* Co2Ir (P-6m2): DFT (PBEsol) (remark: not the ground state) mass density 14.44 g/cm3, nearest-neighbor distance averaged over all atoms 2.493 Å, cell parameter a 2.607 Å, c 12.12 Å, average nearest-neighbor distance at the 12-coordinate Co site 2.552 Å
* lithium lanthanum iron oxide (LiLa2FeO6) (R-3): MACE-MPA-0 (machine-learned potential) (remark: not the ground state) lowest zone-center optical phonon frequency (negative if imaginary) 62.51 cm⁻¹
* Cu2SiO4 (I-42d): DFT (PBEsol) (remark: doubtful; without LO-TO splitting) highest-frequency Γ mode without LO–TO splitting 846 cm⁻¹
* ordered Cs0.5Rb0.5ScO2 (P-6m2): WC calculated energy band gap 2.7 eV
* ordered Ga0.2In0.8P0.4As0.6 (Imm2), biaxial ε∥ = +3%, (001) plane: SevenNet-l3i5+D3(BJ) (machine-learned potential) energy difference ΔE with respect to the unstrained lattice 12.33 meV/atom, mean in-plane stress σ∥ (positive = tensile) 2.429 GPa
* BaAuAgGe2 (F222): HISS+SOC calculated energy band gap 0.0 eV
* Au2ZnSiTe4 (I-42m): DFT (PBEsol) (remark: without LO-TO splitting) highest-frequency Γ mode without LO–TO splitting 322 cm⁻¹
* Rh2In3 (P-3m1), -0.8% uniaxial strain along [0001]: PBEsol+DMFT largest local d moment surviving at long times in the paramagnet 0.068 μB, largest equal-time local magnetic moment of any d shell 1.132 μB, quasiparticle mass enhancement 1/Z 1.083
* Sr2TeBr2 (R-3m), +2.25% uniaxial deformation along [0001]: rVV10 average volume per atom 37 Å³ per atom
* Y2InSbTe6 (Cm): r2SCAN+D3(BJ) mass density 5.785 g/cm3, nearest-neighbor distance averaged over all atoms 2.940 Å, cell parameter a 21.17 Å, b 4.273 Å, c 7.568 Å, angle between the a and c axes of the conventional cell 98.31 deg
* LiCaRuGa3 (R3m), +1.5% biaxial strain in the (0001) plane: HISS+SOC electronic DOS in a window of about ±0.2 eV centered on the Fermi energy 0.402 states/eV per atom, energy difference ΔE with respect to the unstrained lattice 3.597 meV/atom, mean in-plane stress σ∥ (positive = tensile) 2.107 GPa
* ST12 Si: PET-OMat-S (machine-learned potential) average volume per atom 18 Å³ per atom [expt.: Si (Fd-3m): volume 20.02 Å³/atom (diffraction)]
* sodium silver carbide (NaAgC2) (P-6m2): r2SCAN+D3(BJ)-ATM+SOC average volume per atom 21 Å³ per atom
* ordered Mg0.4Cd0.4Hg0.2Se (Imm2): PBEsol+D3 electron effective mass m* 0.11 m_0
* Mg3BN3 (P4/mmm), starting from the P4/mmm structure: DFT (PBEsol) elastic modulus C33 267.6 GPa, elastic modulus C44 20.94 GPa, νH 0.312, isotropic aggregate VP 8.180 km/s, aggregate shear-wave velocity VS 4.276 km/s, Debye temperature ΘD from the average sound velocity 646.9 K
* Pb7Se2Te5 (C2/m): AM05 (remark: doubtful: it includes the strain energy of another functional's geometry) formation enthalpy -0.4 eV/atom
* SrAgSCl (P4/nmm): DFT (PBEsol) electron effective mass m* 0.27 m_0
* Li2CdSiSe3Te (Cm): r2SCAN-L average volume per atom 25 Å³ per atom
* hexagonal GaTe (P63/mmc): rVV10 electronic DOS in a window of about ±0.2 eV centered on the Fermi energy 0.026 states/eV per atom
* TaPd3 (R-3m): HSE06 hybrid DFT average volume per atom 15 Å³ per atom [expt.: TaPd3 (I4/mmm): volume 15.01 Å³/atom (diffraction)]
* ordered Cd0.2Hg0.8S (Imm2): PET-OMat-S (machine-learned potential) G_VRH 17.28 GPa, polycrystalline Young's modulus (Hill) 46.38 GPa, νH 0.342, isotropic aggregate VP 3.290 km/s, aggregate shear-wave velocity VS 1.611 km/s, Debye temperature ΘD from the average sound velocity 179.9 K
* potassium lithium iridium bromide (K2LiIrBr6) (P-3m1): rev-vdW-DF2 (remark: without LO-TO splitting) highest-frequency Γ mode without LO–TO splitting 297 cm⁻¹
* zirconium aluminum carbide (Zr2AlC) (C2/m): BEEF-vdW average volume per atom 17 Å³ per atom
* Ti2RhPtGa2 intermetallic (P-6m2), +2.4% biaxial strain parallel to (0001), zero out-of-plane strain: DFT-LDA calculated energy band gap 0.0 eV